First-principles data

We ran HSE06+D3(BJ) on Ce_Hf in hafnium trisulphide (P2₁/m) (1/12 substitution) and found that its computed widest gap near the Fermi level is 2.037 eV and its computed gap between filled and empty levels is 2.037 eV. Measurements on undoped HfS3 (monoclinic P2_1/m, P21/m) find a band gap of 2.45 eV (single crystal, UV-VIS absorption).
When chalcopyrite CuGaTe2 (I-42d) is calculated with HSE06+SOC, the computed widest gap near the Fermi level is 1.109 eV and the computed gap between filled and empty levels is 1.109 eV. Measurements on it find a band gap of 1.23 eV (chalcopyrite).
We ran PBEsol0 on hexagonal digallium trisulfide and found that its computed widest gap near the Fermi level is 3.504 eV and its computed gap between filled and empty levels is 3.504 eV. When Ga2S3 (Cc) is measured, the band gap is 2.8 eV.
We ran GGA-PBEsol on In substituting for Si in MgSiO3 post-perovskite (Cmcm) (1 in 12) (remark: doubtful: the moment doesn't fit the electron count, so bands are partly filled on this k-mesh) and found that its computed widest gap near the Fermi level is 4.436 eV and its computed gap between filled and empty levels is 0.000 eV. In the lab, undoped MgSiO3 (enstatite, Pbca) shows a band gap of 8.8 eV (300 K, normal-incidence specular reflectance).
When Hf_Y in O₆SbSr₂Y (R-3) (dopant: Hf, 25%) is calculated with vdW-DF-cx, the computed widest gap near the Fermi level is 3.555 eV and the computed gap between filled and empty levels is 0.000 eV.
We ran HSE on a neutral Cl-on-S antisite in Hg3ZrS2Cl6 (P21/c) (48-atom cell) and found that its computed widest gap near the Fermi level is 2.212 eV, its computed gap between filled and empty levels is 1.143 eV, its net spin moment of the cell is 1 μB and its largest spin moment on one atom is 0.297 μB.
When Al4PAsSb2 (P3m1) is calculated with PBEsol0, the computed widest gap near the Fermi level is 1.664 eV and the computed gap between filled and empty levels is 1.664 eV.
We ran HSE on Cd_Mg× (site 3 of 3) in Cd₂HgMg₃Te₆ (P3m1) (48 atoms per supercell) and found that its computed widest gap near the Fermi level is 1.327 eV and its computed gap between filled and empty levels is 1.327 eV.